DFT results

ytterbium nickel borocarbide in I4/mmm, no. 139 by DFT-r2SCAN -> interband ε2 (0.5 eV) 67, interband ε2 (0.75 eV) 54, interband ε2 (1 eV) 34, interband ε2 (1.25 eV) 27, interband ε2 (1.5 eV) 25, interband ε2 (2 eV) 19
La2ThSe5 in Pnma, no. 62 by r2SCAN+rVV10 -> nearest neighbours (Th–Se) 2.86 Å, nearest neighbours (La–Se) 3.06 Å
La2GaSn8 in P4/mmm, no. 123 by DFT-r2SCAN -> interband ε2 (3 eV) 12, interband ε2 (5 eV) 5.5
MnHf4(PO4)6 in R-3, no. 148 by r2SCAN+U -> energy above hull 0.0 meV/atom, density 4.52 g/cm³, formation energy with spin-orbit coupling -3.037 eV/atom
Ca3PtSn5 in P-62m, no. 189 by DFT-r2SCAN -> states at the Fermi level per eV per atom of its element (Ca 3d) 0.23, states at the Fermi level per eV per atom of its element (Pt 5d) 0.37, states at the Fermi level per eV per atom of its element (Sn 5s) 0.099, states at the Fermi level per eV per atom of its element (Sn 5p) 0.31
Hf2Co2Pt in P4/mbm by DFT-r2SCAN -> magnetic moment 0.30 μB/atom
Ba2Au6ZnSn in C2/m, no. 12 by DFT-r2SCAN -> elastic constant (C44) 33.4 GPa, elastic constant (C55) 19.2 GPa, elastic constant (C66) 26.2 GPa, elastic constant (C15) 3.7 GPa, elastic constant (C25) -11.3 GPa, elastic constant (C35) 4.6 GPa
BaLaGaO4 in P2_12_12_1, no. 19 by DFT-r2SCAN -> electrons per atom (filled shells, Ga 4s) 0.5, band centre from the valence band top (filled shells, Ga 4s) -4.71 eV, electrons per atom (filled shells, Ga 4p) 0.8, band centre from the valence band top (filled shells, Ga 4p) -2.58 eV, electrons per atom (filled shells, O 2p) 5.0, band centre from the valence band top (filled shells, O 2p) -1.36 eV
CeMgTcN3 in P2_1/m, no. 11 by r2SCAN shifted to the HSE06 gap -> computed onset above band gap 0.06 eV, onset of direct absorption at 10 per μm 1.12 eV, direct absorption at 589 nm 43 per μm, efficiency of an ideal solar cell 0.5 μm thick by direct absorption 28.4 %
SrZn12 in I4/mmm, no. 139 by DFT-r2SCAN -> states at the Fermi level per eV per atom of its element (Sr 4d) 0.62, states at the Fermi level per eV per atom of its element (Zn 3d) 0.005
MoPt2Cu in Pmmm, no. 47 by DFT-r2SCAN -> sizes of spin moments (with spin-orbit coupling, Mo) 0.38 μB
Ba2RhIrIn4 in Amm2 by DFT-r2SCAN -> mean Bader basin volume (Ba) 27.5 Å³, mean Bader basin volume (Rh) 24.5 Å³, mean Bader basin volume (Ir) 27.5 Å³, mean Bader basin volume (In) 25.8 Å³
AgCuBr2 in Cm, no. 8 by r2SCAN+rVV10 shifted to the HSE06 gap -> refractive index at 589 nm (at 20° from c) 2.11, refractive index at 589 nm (along b) 2.16, refractive index at 589 nm (at 12° from a) 2.18
Ca5V3O13 in P6_3/m, no. 176 by DFT-r2SCAN -> mean Bader basin volume (Ca) 12.2 Å³, mean Bader basin volume (V) 7.4 Å³, mean Bader basin volume (O) 15.9 Å³
B2 strontium oxide by DFT-r2SCAN -> shear modulus 34.2 GPa, Young's modulus 92.3 GPa, Poisson ratio 0.35, density 5.76 g/cm³, hydrostatic bulk modulus 102 GPa, universal anisotropy index 67 [experiment: SrO (Fm-3m): Poisson's ratio 0.235 (isotropic average of measured elastic constants), bulk modulus 91 GPa; SrO (cubic, Fm-3m): Young's modulus 143 GPa (polycrystal, 293 K); SrO (rock salt, Fm-3m): shear modulus 58.69 GPa (single crystal, 298 K, Hill average from single-crystal constants, ultrasonic pulse), density 4.99 g/cm³ (300 K, X-ray density)]
Ni5Cu6 in C2/m, no. 12 by DFT-r2SCAN -> plasma frequency 4.70 eV, rms Fermi velocity 3.43 ×10⁵ m/s, resistivity times mean free path 11.1 ×10⁻¹⁶ Ω m², lowest plasma frequency 4.55 eV, highest plasma frequency 4.92 eV, resistivity times mean free path along best axis 10.8 ×10⁻¹⁶ Ω m²